With DFT-PBEsol, we obtain for Cs2TeCl4I2 in I4/mmm an atomic volume of 35.8 A^3/atom.
With DFT-r2SCAN, we obtain for Na2BaFeV2O8 in P-3m1 an atomic volume of 13.4 A^3/atom. Experimentally, Na2BaFeV2O8 (P-3m1) has a volume of 13.65 Å³/atom (293 K, diffraction).
With DFT-r2SCAN, we obtain for BaEr$_2$NiO$_5$ in #71 an atomic volume of 13.5 A^3/atom. When it is measured, the volume is 13.45 Å³/atom (diffraction).
With MACE-MPA-0 (machine-learned potential), we obtain for Pt$_4$Cu in #87 an atomic volume of 15.0 A^3/atom.
Calculations on TaPdZn$_2$ in #123 with DFT-r2SCAN yield an atomic volume of 14.8 A^3/atom.
With MACE-MPA-0 (machine-learned potential), we obtain for MgCoGe in P4/nmm an atomic volume of 15.7 A^3/atom.
Calculations on CaPtAl3 in Fmm2 with DFT-HSE06 yield an atomic volume of 19.7 A^3/atom.
Calculations on Ag$_2$Al$_6$AsP$_3$Te$_4$ in #42 with DFT-r2SCAN yield an atomic volume of 25.5 A^3/atom.